Simulation summary

1. monoclinic Th3CdGdCa4Br23 [#6]: DFT-HSE06 theoretical Eg 2.80 eV
2. cubic Ni3W3C [#227]: DFT-r2SCAN theoretical Eg 0.00 eV
3. RuO2 [I4/m]: DFT-r2SCAN theoretical Eg 0.00 eV [experiment: RuO2 (P42/mnm): band gap = 0 eV (a metal, no gap)]
4. orthorhombic TaGa2SbO8 [#44]: DFT-r2SCAN theoretical Eg 3.05 eV
5. orthorhombic MoY2N4 [#62]: DFT-HSE06 theoretical Eg 3.15 eV
6. rhombohedral TaNaO3 [#167]: r²SCAN+U theoretical Eg 3.24 eV [experiment: TaNaO3 (Pnma): band gap = 3.91 eV]
7. cubic WHfCu6Te4Se4 [#216]: DFT-HSE06 theoretical Eg 1.41 eV
8. rhombohedral Lu3Ba4NaH6O6 [#148]: DFT-r2SCAN theoretical Eg 4.19 eV
9. rhombohedral SrO [#166]: DFT-HSE06 theoretical Eg 4.62 eV [experiment: SrO (Fm-3m): band gap = 5.7 eV]
10. cubic IrGe2 [#225]: DFT-r2SCAN theoretical Eg 0.00 eV
11. orthorhombic Be4MgSe2S3 [#44]: DFT-HSE06 theoretical Eg 3.54 eV
12. trigonal In5P18 [#156]: r²SCAN+rVV10 theoretical Eg 0.00 eV